Simulation summary

With r2SCAN, we obtain for HfTa$_{5}$Ti$_{4}$Si$_{6}$ (Amm2) (remark: doubtful: it includes the strain energy of another functional's geometry) an E$_{form}$ of -0.71 eV atom⁻¹.

Calculations on Zn2SSe (P3m1) with LDA yield a bulk modulus of 85 GPa.

Calculations on Hf$_{2}$N$_{2}$Te (P$\bar{3}$m1) with SevenNet-0 (machine-learned potential) yield an E$_{form}$ of -1.47 eV atom⁻¹.

With LDA, we obtain for PbCdTe$_{2}$ (R$\bar{3}$m) (under biaxial strain of +1.5% in the (0001) plane) a theoretical energy gap of 0.00 eV.

Calculations on Y3Sc2AlN6 (P3m1) (-3% biaxial strain in the (0001) plane) with MACE-MPA-0 (machine-learned potential) yield a cell volume per atom of 12.1 Å³/atom.

Calculations on CuPt-type In$_{0.5}$Ga$_{0.5}$P ((10$\bar{1}$0)-plane biaxial strain: -3.6%, cell clamped out of plane) with GFN1-xTB (tight binding) (remark: without LO-TO splitting) yield a maximum zone-center phonon frequency (no LO-TO splitting) of 395 1/cm. Measurements on unstrained In0.5Ga0.5P (alloy, F-43m) find a highest zone-centre phonon of 372 cm⁻¹ (infrared transmission).

With vdW-DF-cx, we obtain for a two-dimensional crystal of Fe$_{2}$PCl an average DOS within approximately ±0.2 eV of the Fermi level of 0.772 states/eV per atom, a degree of spin polarisation around E$_{F}$ of -6.36 % and a maximum site-projected spin moment of 2.145 Bohr magnetons.

With PBE, we obtain for TiSiC$_{2}$ (R3m) a calculated density of 3.294 g/cm³, an average nearest-neighbour interatomic distance of 1.758 Å, a length of lattice vector a of 3.160 Å, a c of 17.48 Å and a Ti-site bond length averaged over the 3 nearest neighbours of 2.021 Å.

With r2SCAN+rVV10, we obtain for Ti2WGe6 (C222) an average DOS within approximately ±0.2 eV of the Fermi level of 0.294 states/eV per atom.

Calculations on VTaC$_{2}$ (I4$_{1}$/amd) (ε = +2% along [100], all other strain components zero) with PBEsol yield an average nearest-neighbour interatomic distance of 2.118 Å, a shortest bond length from Ta to its first coordination sphere of 2.158 Å and a maximum first-shell Ta–neighbour separation r$_{max}$ of 2.202 Å.

With LDA, we obtain for cristobalite-type BPO4 (I-4) a c$_{33}$ of 173.9 GPa, a c$_{44}$ of 69.06 GPa, a ν$_{VRH}$ of 0.124, a polycrystalline P-wave velocity of 7.085 km/s, a polycrystalline transverse sound velocity of 4.642 km/s and a Debye characteristic temperature from elastic data of 699.6 K.

Calculations on ordered PbZr$_{0.5}$Hf$_{0.5}$O$_{3}$ (P4mm) with MACE-MPA-0 (machine-learned potential) yield an energy relative to the P4/mmm phase of -32.08 meV/atom.

With CHGNet 0.3.0 (machine-learned potential), we obtain for MnAu$_{2}$ (I4/mmm) (at p = 5 GPa) (remark: without LO-TO splitting) a maximum zone-center phonon frequency (no LO-TO splitting) of 151 1/cm.

Calculations on NaLaZr2O6 (Fm-3m) with AM05 yield an E$_{form}$ of -3.13 eV atom⁻¹.

Calculations on CoRu$_{3}$Ge$_{2}$Si$_{2}$ (Pm) with SCAN (remark: doubtful: it includes the strain energy of another functional's geometry) yield an E$_{form}$ of -0.42 eV atom⁻¹.

Calculations on a two-dimensional crystal of ordered Sn$_{0.75}$Ge$_{0.25}$S$_{2}$ (uniaxial strain of +3% parallel to the shortest primitive vector) with HSE06 yield a theoretical E$_{g}$^dir of 2.017 eV.

With MS2, we obtain for Ge$_{2}$Ga$_{2}$Te$_{5}$ (P$\bar{3}$m1) (remark: doubtful: it includes the strain energy of another functional's geometry) an E$_{form}$ of -0.13 eV atom⁻¹.

With PET-OMat-S (machine-learned potential), we obtain for InN (indium(III) nitride) (uniaxial strain ∥ [1$\bar{1}$00]: +0.75%) a strain energy of 0.422 meV/atom and a uniaxial stress (tension positive) of 1.119 GPa.

Calculations on ordered Hf$_{0.25}$Ti$_{0.75}$O$_{2}$ (P2) (under biaxial strain of +3% in the (001) plane) with r2SCAN yield a maximum first-shell O–neighbour separation r$_{max}$ of 2.221 Å and an out-of-plane strain normal to (001) of -2.492 %.

With PBEsol, we obtain for PbSiAs$_{2}$ (R3m) an average DOS within approximately ±0.2 eV of the Fermi level of 0.453 states/eV per atom and a ⟨v$_{F}$⟩ of 6.611 10⁵ m/s.

With LDA, we obtain for Zn5S3SeTe (Imm2) (remark: doubtful) a hole effective mass (harmonic mean over directions) of 0.470 m0.

With PW91, we obtain for Al2PAs (R3m) (remark: doubtful: it includes the strain energy of another functional's geometry) an E$_{form}$ of -0.60 eV atom⁻¹.

With MACE-MPA-0 (machine-learned potential), we obtain for TaV$_{3}$O$_{8}$ (Amm2) a lowest zone-center optical phonon frequency (negative if imaginary) of 108.3 1/cm.

With PBEsol, we obtain for alpha-lanthanum metaborate (under biaxial strain of +1.2% in the (001) plane) a cell volume per atom of 10.5 Å³/atom. As measured, unstrained LaB3O6 (C2/c) has a volume of 10.53 Å³/atom (diffraction).

With GFN1-xTB (tight binding), we obtain for Sn$_{2}$SiGe$_{3}$ (Cm) (uniaxial strain ∥ [010]: +1%) a strain energy of 0.552 meV/atom and a uniaxial stress (tension positive) of 0.598 GPa.

With PBEsol, we obtain for Nb$_{2}$CN (P$\bar{3}$m1) (under biaxial strain of +1% in the (0001) plane) an out-of-plane strain normal to (0001) of -0.599 %.

With PBEsol, we obtain for NbIrAl2 (I-4m2) a calculated density of 9.313 g/cm³, an average nearest-neighbour interatomic distance of 2.721 Å, a length of lattice vector a of 3.848 Å, a c of 8.168 Å and an Ir-site bond length averaged over the 12 nearest neighbours of 2.777 Å.

Calculations on cubic perovskite potassium nickel trifluoride (Pm$\bar{3}$m) (ε = +2.4% along [110], all other strain components zero) with mBJ yield a magnetic moment of 0.00 μB per atom.

Calculations on ordered CoPtGe$_{0.5}$Si$_{1.5}$ (Pm) with SevenNet-l3i5 (machine-learned potential) yield an E$_{form}$ of -0.55 eV atom⁻¹.

Calculations on RbSbF$_{6}$ (rubidium hexafluoroantimonate) (R$\bar{3}$) (using the RbAsF$_{6}$ cell parameters) with LDA yield an electron effective mass of 0.81 m0.

Calculations on Y3TaO7 (Cmcm) with WC (remark: doubtful: it includes the strain energy of another functional's geometry) yield an energy relative to the C2221 phase of 2.54 meV/atom.

With PBEsol, we obtain for rock-salt ScN (Fm-3m) (+0.5% uniaxial strain along [001]) a cell volume per atom of 11.2 Å³/atom. In experiments on unstrained ScN (Fm-3m), the volume is 11.39 Å³/atom (diffraction).